Computed values

When Al₂NiRu₄W [R3̄m, no. 166] (under biaxial strain of +2.4% in the (101̄0) plane, other dimensions fixed) is calculated with PBEsol+DMFT, the largest lasting magnetic moment of any d shell in the paramagnetic regime is 0.260 Bohr magnetons, the largest equal-time local magnetic moment of any d shell is 1.484 Bohr magnetons and the quasi-particle mass in units of the bare band mass is 1.387.

When VAu2 [Cmcm] (-4.5% uniaxial strain along [100], other dimensions held) is calculated with DFT-HSE06 (remark: doubtful), the calculated electronic band gap is 0.0 eV.

We ran MACE-MPA-0 (machine-learned potential) on AgAuGa₂Se₈ [P1̄, no. 2] and found that its G_VRH is 13.61 GPa, its polycrystalline Young's modulus (Hill) is 36.03 GPa, its Voigt-Reuss-Hill Poisson ratio ν_VRH is 0.323, its polycrystalline longitudinal sound velocity is 2.884 km/s, its aggregate shear-wave velocity VS is 1.474 km/s and its θD from the mean sound velocity is 171.0 K.

We ran MACE-MPA-0 (machine-learned potential) on Ge₃IrSr [I4mm, no. 107] (under uniaxial strain of +0.75% in the [110] direction) and found that its atomic volume is 21 Å³ per atom.

When Pb₃SeSn₂Te₄ [Imm2, no. 44] is calculated with DFT-PBEsol, the atomic volume is 31 Å³ per atom.

We ran DFT-PBEsol on Be₄Mg₃S₃Te₄ [R3m, no. 160] and found that its formation energy from the elements is -0.7 eV atom⁻¹.

We ran DFT (LDA) on Al₂C₆Cl₁₀N₂S₄ [P1̄, no. 2] (0.5 GPa) and found that its calculated min. direct gap is 0.758 eV.

We ran DFT (LDA) on CH₆F₆N₃As [R3̄m, no. 166] (with the lattice vectors of CH₆F₆N₃P) and found that its calculated electronic band gap is 3.1 eV.

When Cr2RhCu [P4/mmm] is calculated with DFT-r2SCAN, the magnetization M is 0.0 μ_B/atom.

When Nb5Mo3 [P4/mmm] is calculated with DFT-PBEsol (remark: doubtful: it relaxed to a cell whose proportions differ from the given one's by over 8%), the formation energy from the elements is -0.1 eV atom⁻¹.

Measurements on C14H4Br10 (P-1) find a = 7.864, b = 7.97, c = 9.116 Å (273 K, X-ray diffraction, on the paper's own axes). When C₁₄H₄Br₁₀ [P1̄, no. 2] (3 GPa) is calculated with HSE06+D3, the a-axis lattice constant is 7.235 angstrom, the lattice parameter b is 7.812 angstrom, the c-axis lattice parameter is 8.787 angstrom, the crystal density is 3.734 g/cm^3, the avg. NN distance rNN is 1.496 angstrom and the shortest H nearest-neighbour distance is 1.088 angstrom.

We ran mTASK on BiLi₂O₆Ta [R3, no. 146] (shear strain of +3% between the [0001] and [112̄0] directions) and found that its calculated electronic band gap is 2.4 eV.

When AgCrNaO₄ [I4̄, no. 82] is calculated with vdW-DF2, the atomic volume is 18 Å³ per atom.

When carbon disulphide [Pa3̄, no. 205] is calculated with DD-RSH-CAM, the calculated min. direct gap is 6.289 eV.

As measured, Ti (P63/mmc) has a volume of 17.66 Å³/atom (diffraction). We ran PET-OMat-S (machine-learned potential) on titanium [Fm3̄m, no. 225] and found that its atomic volume is 17 Å³ per atom.

When TiSn2Pt2Se10 [P3m1] is calculated with mBEEF (remark: doubtful: it includes the strain energy of another functional's geometry), the formation energy from the elements is -0.5 eV atom⁻¹.

We ran r2SCAN0 on LiC2Se2 [C2/m] and found that its calculated min. direct gap is 2.342 eV.

We ran r2SCAN+D3(BJ) on C₁₀H₉IN₂O [P1̄, no. 2] and found that its atomic volume is 11 Å³ per atom.

We ran PET-OMAD-S (machine-learned potential) on YPd2In3 [P6/mmm] and found that its atomic volume is 21 Å³ per atom.

In experiments on ZrTe5 (Cmcm), a = 3.96, b = 14.5, c = 13.78 Å (powder X-ray diffraction, on the paper's own axes). In experiments on unstrained ZrTe5 (Cmcm), the density is 6.079 g/cm³ (298 K, pycnometry). When zirconium pentatelluride [Cmcm, no. 63] (-2% (001) biaxial strain) is calculated with r2SCAN+D3(BJ), the a-axis lattice constant is 3.936 angstrom, the lattice parameter b is 14.45 angstrom, the c-axis lattice parameter is 13.81 angstrom, the crystal density is 6.167 g/cm^3, the avg. NN distance rNN is 2.877 angstrom and the shortest Te nearest-neighbour distance is 2.763 angstrom.

When tantalum(V) oxide [C2/m, no. 12] (-1.5% (010) biaxial strain) is calculated with DFT-PBEsol, the directionally averaged hole effective mass (harmonic mean) is 1.247 m_0, the ΔE vs. the undeformed cell is 3.941 meV per atom and the ⟨σ∥⟩ (tension positive) is -2.172 GPa.

We ran DFT-r2SCAN on As₃Hf₂Mg₂Pt₄Sb [C2, no. 5] and found that its atomic volume is 20 Å³ per atom.

We ran AM05 on trinickel silicide [Pm3̄m, no. 221] (+1% (110) biaxial strain) and found that its atomic volume is 11 Å³ per atom.

When CoCu₅ [Cmmm, no. 65] (5 GPa) is calculated with DFT-PBEsol, the polycrystalline longitudinal sound velocity is 5.512 km/s, the aggregate shear-wave velocity VS is 2.688 km/s and the θD from the mean sound velocity is 405.9 K.

We ran MN12-SX on Ge₆SSe₄Te [Cm, no. 8] (4.5 GPa) and found that its calculated min. direct gap is 1.120 eV.

When CaGeAs2 [I-42d] is calculated with DFT-r2SCAN, the CBM effective mass is 0.44 m_0.

We ran DFT-r2SCAN on TaOsAgO6 [P312] (+2% biaxial strain in the (0001) plane, other dimensions held) and found that its avg. NN distance rNN is 2.013 angstrom, its shortest Ag nearest-neighbour distance is 2.418 angstrom and its first-shell Ag bond distance (max.) is 2.418 angstrom.

When Al₃As₄Ga [R3m, no. 160] (-2% (0001) biaxial strain) is calculated with DFT-PBEsol, the atomic volume is 22 Å³ per atom.

When La2C2As4ClF [Pm] is calculated with DFT-PBEsol, the formation energy from the elements is -0.6 eV atom⁻¹.

We ran MACE-MPA-0 (machine-learned potential) on AsMgZr₃ [Pm3̄m, no. 221] and found that its lowest q = 0 optical phonon frequency ν_opt (minus sign if imaginary) is -84.28 cm⁻¹.

When Co₃Sc₂Zr [P4/mmm, no. 123] is calculated with DFT-r2SCAN (remark: doubtful), the DOS within ~0.2 eV of EF is 0.378 states/eV per atom, the spin polarisation of the electronic states near the Fermi level is 44.34 %, the G_VRH is 69.27 GPa, the polycrystalline Young's modulus (Hill) is 172.2 GPa, the single-crystal elastic constant C11 is 216.2 GPa and the single-crystal elastic constant C12 is 63.10 GPa.

When a nanosheet of zirconium silicon telluride (+3% uniaxial strain along the shortest lattice vector, other dimensions fixed) is calculated with HSE03, the calculated electronic band gap is 0.0 eV.